- BSe, free-standing 2D crystal, two layers, turned 180°, Se over Se: rVV10 electron affinity (EA) 3.2 eV
- Y2AgMg (Fm-3m): DFT-PBEsol calculated band-gap energy 0.0 eV
- AgAuAl2 (P-1), 2 + 2 superlattice: DFT (r2SCAN) average volume per atom 17 Å³/atom
- NbPtSe3Te (P3m1): HISS near-Fermi-level density of states (DOS, window half-width ≈ 0.4 eV) 0.280 states/eV per atom
- LaCo2BC (I4mm): DFT-PBEsol average volume per atom 12 Å³/atom
- ordered Sn0.5Ge0.5O2 (I-4m2): rigid-ion Morse (force field) average volume per atom 12 Å³/atom
- SrCuP (P-6m2): optB86b-vdW calculated band-gap energy 0.0 eV
- SrCaTi2O6 (P4/mmm), 2 + 2 superlattice: hybrid DFT (HSE06) average volume per atom 12 Å³/atom
- BaCa2Mg (P4mm): OFR2 near-Fermi-level density of states (DOS, window half-width ≈ 0.4 eV) 1.106 states/eV per atom
- Ta2WFe (P4/mmm): EAM (force field) C44 93.12 GPa, frequency of the highest optical mode at Γ in the computed cell 213.9 1/cm, isotropic Poisson ratio (VRH) 0.318, polycrystalline longitudinal elastic wave velocity vl 4.202 km s⁻¹, polycrystalline transverse sound velocity 2.172 km s⁻¹, Debye temperature from elastic constants 291.0 K
- WC-type ZrTe: DFT-PBEsol average volume per atom 23 Å³/atom; vs lab value: volume = 23.68 Å³/atom (diffraction)
- Ba2HFI2 (P21/m), 2 + 2 superlattice: GLLB-SC electron band mass 0.58 m_e